* Si2SnGe (Cc, no. 9): DFT (PBEsol) cell volume per atom 23.8 Å³/atom
* Ti3VNiZn (Imm2, no. 44): DFT (PBEsol) cell volume per atom 14.3 Å³/atom
* Hf2Sn (I4/mcm, no. 140): r2SCAN meta-GGA cell volume per atom 22.1 Å³/atom
* Nb2Cu (P4/nmm, no. 129): DFT (PBEsol) cell volume per atom 15.7 Å³/atom
* BaZnOSe (Cmcm, no. 63): DFT (PBEsol) cell volume per atom 20.2 Å³/atom
* Na2CaHfTe4 (P2/m, no. 10), at 2 GPa: r2SCAN meta-GGA cell volume per atom 28.9 Å³/atom
* t-lanthanum niobate, +3% uniaxial strain along [001]: r2SCAN+SOC cell volume per atom 14.4 Å³/atom; vs measured: unstrained LaNbO4 (C2/c): volume = 13.85 Å³/atom (diffraction)
* Ca2VO3 (Immm, no. 71): r2SCAN+D3(BJ) cell volume per atom 12.1 Å³/atom
* LaLuY2O6 (Pm, no. 6), -1% uniaxial strain along [100]: DFT (PBEsol) cell volume per atom 13.7 Å³/atom
* SbAuNiSn (P3m1, no. 156): DFT-LDA cell volume per atom 19.1 Å³/atom
* CsCaIrH6 (F-43m, no. 216): r2SCAN meta-GGA cell volume per atom 14.4 Å³/atom
* CsRb2NbSe3Te (Cm, no. 8), +3% uniaxial strain along [010]: PET-OMat-S (machine-learned potential) cell volume per atom 42.1 Å³/atom